DFT results

PET-OMat-S (machine-learned potential) run on Sc2VN3 in P-3m1 finished: heat of formation = -1.65 eV atom⁻¹
DFT (PBEsol) run on MgS2 in R-3m, (11-20) surface, 7.9 Å film finished: ionization potential = 5.22 eV
DFT (PBEsol) run on Ga₂AlInSb₄ in #25 finished: longitudinal sound speed in the polycrystalline material = 4.037 km/s, aggregate shear-wave velocity VS = 2.277 km/s, Debye temperature derived from elastic moduli = 241.0 K
r2SCAN meta-GGA run on tellurium in #221 finished: mean density of states in a window of roughly ±0.4 eV centred on EF = 0.557 states/eV per atom
DFT (PBE) run on Ti₂GaCuO₆ in #146, point defect In_Ga, substituted fraction x = 1/4 finished: a = 5.139 Å, cell length c = 14.09 Å, average of the 6 shortest interatomic distances from the doping site = 2.173 Å, relative change in mean atomic volume = 2.594 %
RPBE run on Au₂Na in #227, point defect Pt_Au, dopant: Pt, 25% finished: mean density of states in a window of roughly ±0.4 eV centred on EF = 0.275 states/eV per atom
r²SCAN+D3(BJ)-ATM+SOC run on beta-indium monoselenide, isolated sheet, 3 monolayers finished: CBM depth below vacuum = 4.49 eV [experiment: InSe (layered, R3m): electron affinity = 4.45 eV (few layers)]
DFT (PBE) run on (001)-oriented B1 hafnium nitride surface, 9.1 Å thick layer finished: mean nearest-neighbor separation = 2.196 Å, film thickness (nucleus to nucleus) = 6.892 Å, minimum distance between any two atoms = 2.121 Å